Crystal	Space group	Case	Functional	Remark	Volume [Å³/atom]	lab value
In3NAs2	P3m1	at 3 GPa	PBEsol	-	22.6	-
Al2CdO4	P21/m	+2% biaxial strain in the (001) plane	r²SCAN	-	10.5	-
Mg3BeS2Se2	R3m	-	PBEsol	-	22.0	-
GeH3Cl	Cmc21	-2% biaxial strain in the (001) plane	PET-OMat-S+D3(BJ) (machine-learned potential)	-	15.5	-
W	-	-1% uniaxial strain along [110]	GFN1-xTB (tight binding)	-	17.0	unstrained W (Im-3m): volume = 15.85 Å³/atom (diffraction)
CrSn2Te2F2	P-4m2	+1.5% biaxial strain in the (001) plane	PBEsol	not the ground state	22.5	-
TaTi2MgO6	R3	-	PBEsol	-	10.6	-
Pb2Sn2SeTe3	Cmmm	-	r²SCAN	-	32.4	-
Sn2Cd3S3Se2	R3m	-	PET-OMat-S (machine-learned potential)	-	30.8	-
Ga7InTe3Se5	P3m1	-	HSE06+D3	-	27.7	-
MgMnF6	P312	-	PBEsol	-	11.1	-
Co2FeGe	P4/mmm	+0.8% biaxial strain in the (001) plane	PBEsol	-	11.4	-
UFeAs2	P4/nmm	-	PET-OMat-S (machine-learned potential)	-	17.5	-
CuPt5P	P4/mmm	+1.2% uniaxial strain along [100]	PBEsol	-	14.6	-
Co6W7	R-3m	-	PET-OMAD-S (machine-learned potential)	-	12.9	-
VRbBr6	F-43m	-	PET-OMat-S+D3(BJ) (machine-learned potential)	-	33.4	-
CdTlSbBr6	P312	-	vdW-DF3-opt2	-	35.0	-
gupeiite (Fe3Si)	-	+2.4% uniaxial strain along [001]	PET-OMat-S (machine-learned potential)	-	10.9	unstrained Fe3Si (Fm-3m): volume = 11.34 Å³/atom (diffraction)
CuAlBr4	I-4	-	r²SCAN	-	29.5	CuAlBr4 (P-42c): volume = 29.04 Å³/atom (293 K, diffraction)
InAlPSb	P21/m	-	r²SCAN	-	23.0	-
Ga5In3C6	Pm	-	PET-MAD-S 1.6 (machine-learned potential)	-	14.5	-
Al3ReZr3Si2	P-62m	-	r²SCAN	-	17.3	-
PbCoRuO6	P312	-1.5% uniaxial strain along [0001]	r²SCAN	-	11.9	-
SrPd2CdAl	I-4m2	-	PBEsol	-	21.0	-
Zn4CdMgSe6	P3m1	-1.5% uniaxial strain along [1-100]	HSE06	-	24.4	-
C2HgN2Se2	C2/m	-	r²SCAN+D4	-	21.5	-
Ni5Fe3	R-3m	at 5 GPa	EAM (force field)	-	10.4	-
CdCuNaS2	P3m1	at 1.5 GPa	r²SCAN+rVV10	-	19.1	-
Sn4CuLiZrHf	Pmm2	-	PBEsol	-	19.6	-
Co5Ti	F-43m	+1.5% biaxial strain in the (001) plane	LDA	-	11.1	-
Al3GaP3As	R3m	-	r²SCAN	-	21.1	-
HfNi7	P-6m2	-	PBEsol	-	11.5	-